Ta5Ru6Pt in Immm, (001) surface, 19.0 Å film
functional: optPBE-vdW
remark: doubtful: it includes the strain energy of another functional's geometry
E_surf: 2.70 J m⁻²

NbMnRuIr in F-43m, neutral Ir-on-Mn antisite, 32-atom cell, from the pure elements
functional: MACE-MPA-0 (machine-learned potential)
defect formation enthalpy ΔHf: 1.12 eV

MgSO4 in I-4, (100) surface, 13.1 Å film
functional: HSEsol
computed electronic band gap: 6.66 eV

ScAg11O18 in P1
functional: HSE
cell parameter a: 7.670 Å
cell length b: 7.784 Å
lattice parameter c: 8.174 Å

ScPtPdNi in No. 47, neutral Ni-on-Sc antisite defect, 32-atom supercell
functional: GGA-PBEsol
electronic DOS in a window of about ±0.4 eV centered on the Fermi energy: 0.936 states/eV per atom
DOS spin polarization near EF: -24.12 %
cell spin magnetic moment: 4.394 μB
largest atomic spin magnetic moment: 0.732 μB

M'-YTaO4, substitutional Se impurity at the O site (4-fold site), with 3.12% selenium
functional: HSE
cell parameter a: 5.137 Å
cell length b: 5.715 Å
lattice parameter c: 5.322 Å
average distance from the dopant site to its nearest neighbor: 2.489 Å
ΔV/V (per-atom volumes): 5.598 %

Hf3Pb in No. 194
functional: GGA-PBEsol
cell volume per atom: 21.5 A^3/atom

RbCeSe2 in No. 166
functional: r²SCAN
cell volume per atom: 33.5 A^3/atom
measured: volume 32.86 Å³/atom (153 K, diffraction)

ordered Hf0.8Ti0.2S2 in No. 164, neutral Hf monovacancy (site 1 of 2), 45-atom supercell
functional: r2SCAN+D3(BJ)
mean outward displacement of first-shell atoms from the defect site: -0.251 Å
greatest distance moved by any host atom: 0.923 Å

Cd2GeSe4 (101) in No. 121, 15.7 Å slab
functional: GGA-PBEsol
E_surf: 0.27 J m⁻²

K2NbRuO6 in No. 225, neutral Nb monovacancy, 40-atom supercell
functional: r²SCAN
remark: doubtful
electronic DOS in a window of about ±0.4 eV centered on the Fermi energy: 0.285 states/eV per atom

ordered ZnS0.2Se0.8 in No. 82
functional: PBEsol+D3(BJ)
reciprocal of the direction-averaged inverse hole effective mass: 0.246 m_0

ZrTi2In5 (100) in No. 139, 4.3 Å slab
functional: HSE
electron work function: 3.95 eV

MoRu6 in C2/m, (001) surface, 11.9 Å film
functional: r²SCAN
electron work function: 4.23 eV

fcc Ni
functional: WC
magnetic moment per atom: 0.62 Bohr magnetons per atom
measured: saturation moment per atom 0.606 μB (fcc, 0 K)

CaNi2P4 in Fddd
functional: SevenNet-0 (machine-learned potential)
formation energy per atom: -0.62 eV atom⁻¹